First-principles data

| crystal | symmetry | case | theory | remark | computed E$_{gap}$ [eV] | observed |
|---|---|---|---|---|---|---|
| Th$_{3}$Pt$_{3}$Bi$_{4}$ | I$\bar{4}$3d | start: r²SCAN | GW (G0W0 from r2SCAN) | - | 1.02 | - |
| Ca$_{2}$CN | C2/m | - | r²SCAN | - | 1.17 | - |
| vacancy-ordered double perovskite Rb2HfBr6 | Fm-3m | - | HSE06 | - | 4.27 | - |
| In(OH)$_{3}$ | Cm | - | r2SCAN+rVV10 | - | 3.58 | In(OH)3 (cubic, Im-3): band gap = 4.99 eV (powder, UV-vis diffuse reflectance) |
| Hf$_{2}$GeO$_{6}$ | C2/c | - | HSE06 | - | 4.98 | - |
| CsCd4S4Br | P3m1 | - | HSE06 | - | 2.37 | - |
| BOF | Pmn2$_{1}$ | - | HSE06 | - | 11.15 | - |
| Cd$_{2}$VO$_{3}$(PO$_{4}$) | Cm | - | B3LYP | - | 4.72 | - |
| LiBiMo$_{2}$O$_{8}$ | I$\bar{4}$ | - | HSE06 | - | 3.44 | - |
| BiPtI | F$\bar{4}$3m | - | HSE06 | - | 1.15 | - |
| CsLu$_{2}$F$_{7}$ | Cmmm | - | HSE06 | - | 8.73 | - |
| K$_{2}$NiPt$_{2}$Se$_{4}$ | Fmmm | - | HSE06 | - | 1.33 | - |
| Tl$_{3}$HgNbO$_{5}$ | Cm | - | HSE06 | - | 1.34 | - |
| Mn2O3 | R-3 | - | HSE06 | - | 2.20 | Mn2O3 (ζ, perovskite, P-1): band gap = 0.45 eV (direct) |
| Lu2Sc7Cl11 | Amm2 | - | r²SCAN | - | 0.00 | - |
| ordered Hg$_{0.5}$Zn$_{0.5}$Te | I$\bar{4}$2d | - | HSE06 | - | 0.98 | - |
| TlPbI$_{3}$ | R$\bar{3}$ | - | r²SCAN | - | 2.71 | TlPbI3 (Cmcm): band gap = 2.3 eV (indirect) |
| La$_{2}$AgFeO$_{6}$ | P2$_{1}$/c | - | r2SCAN+U | - | 0.34 | - |
| Ca$_{2}$Mo$_{3}$O$_{8}$ | R3m | - | HSE06 | - | 2.14 | - |
| IrTeI | P3m1 | - | HSE06 | - | 1.11 | - |
| Ba2Ag2NiO2Se2 | I4/mmm | - | r²SCAN | - | 0.52 | - |
| filled skutterudite NdFe₄P₁₂ | - | - | PBE | 4f levels left out | 0.00 | - |
| Na$_{2}$CoO$_{3}$ | Cmcm | - | HSE06 | - | 3.06 | - |
| LiY$_{3}$Zn$_{2}$Bi$_{4}$ | P6$_{3}$/mmc | - | r²SCAN | - | 0.00 | - |